Calculated properties

BaAl2As2 in R-3m, #166, with the lattice vectors of BaGa2As2 | r2SCAN meta-GGA | density of states within about 0.2 eV of the Fermi level: 0.066 states/eV per atom
AgCuAl2 in I-4m2 | GAM | density of states within about 0.2 eV of the Fermi level: 0.358 states/eV per atom | mean Fermi velocity: 8.970 10⁵ m/s | Drude plasma energy (mean over directions): 7.779 eV | resistivity times mean free path, ρλ (mean over directions): 8.471 10⁻¹⁶ Ω m²
Ba2Pt2Zn in Immm, #71 | WC | density of states within about 0.2 eV of the Fermi level: 0.591 states/eV per atom
alpha-Ti in P63/mmc, -1.6% uniaxial strain along [1-100] | GGA-PBEsol | density of states within about 0.2 eV of the Fermi level: 1.138 states/eV per atom | mean Fermi velocity: 2.682 10⁵ m/s | Drude plasma energy (mean over directions): 3.939 eV | resistivity times mean free path, ρλ (mean over directions): 11.32 10⁻¹⁶ Ω m² | energy relative to the unstrained cell: 2.112 meV/atom | uniaxial stress, positive in tension: -2.233 GPa [measured: unstrained Ti (P63/mmc): plasma energy 2.52 eV (Drude fit by eye to infrared optical constants)]
LaBiRuAlO6 in R3, at 6 GPa | GGA-PBEsol | density of states within about 0.2 eV of the Fermi level: 0.432 states/eV per atom | spin polarisation near the Fermi level: -81.67 % | largest spin moment on one atom: 0.597 μB
WRh2Cu in I4/mmm | r2SCAN meta-GGA | density of states within about 0.2 eV of the Fermi level: 0.420 states/eV per atom | mean Fermi velocity: 5.859 10⁵ m/s | Drude plasma energy (mean over directions): 5.488 eV | Drude plasma energy (in the basal plane): 4.948 eV | Drude plasma energy (along c): 6.432 eV | resistivity times mean free path, ρλ (mean over directions): 10.30 10⁻¹⁶ Ω m²
CaLaPd in I4mm, #107 | BLYP | density of states within about 0.2 eV of the Fermi level: 1.242 states/eV per atom | mean Fermi velocity: 2.640 10⁵ m/s
FeRh2In in P4/mmm, #123, at p = 6 GPa | SCAN | density of states within about 0.2 eV of the Fermi level: 0.568 states/eV per atom | mean Fermi velocity: 3.396 10⁵ m/s | spin polarisation near the Fermi level: -43.54 % | largest spin moment on one atom: 3.372 μB
AgNi2Co3 in P4/mmm, #123 | vdW-DF-cx | density of states within about 0.2 eV of the Fermi level: 1.286 states/eV per atom | spin polarisation near the Fermi level: -77.51 % | largest spin moment on one atom: 1.732 μB
germanium diselenide in P6_3mc, #186, (0001) biaxial strain, ε_∥ = -4.5%, ε_⊥ = 0 | optPBE-vdW | density of states within about 0.2 eV of the Fermi level: 0.340 states/eV per atom | energy relative to the unstrained cell: 48.47 meV/atom | mean in-plane stress, positive in tension: -7.771 GPa
MgAgTe2 in Amm2, #38 | DFT-LDA | density of states within about 0.2 eV of the Fermi level: 0.391 states/eV per atom | mean Fermi velocity: 4.955 10⁵ m/s | Drude plasma energy (mean over directions): 3.502 eV | resistivity times mean free path, ρλ (mean over directions): 25.28 10⁻¹⁶ Ω m²
Ta2GaC in R3m, #160 | vdW-DF2 | density of states within about 0.2 eV of the Fermi level: 0.383 states/eV per atom | mean Fermi velocity: 5.014 10⁵ m/s
VRe in Pm-3m, #221 | HSE06 hybrid DFT | density of states within about 0.2 eV of the Fermi level: 0.312 states/eV per atom | mean Fermi velocity: 4.732 10⁵ m/s
BaCaZn2Si2 in P-3m1, #164 | AM05 | density of states within about 0.2 eV of the Fermi level: 0.224 states/eV per atom
IrPt3Rh4 in R-3m, at 3 GPa | r2SCAN meta-GGA | density of states within about 0.2 eV of the Fermi level: 1.440 states/eV per atom
TaAu in P4/nmm | GGA-PBEsol | density of states within about 0.2 eV of the Fermi level: 0.769 states/eV per atom | mean Fermi velocity: 5.153 10⁵ m/s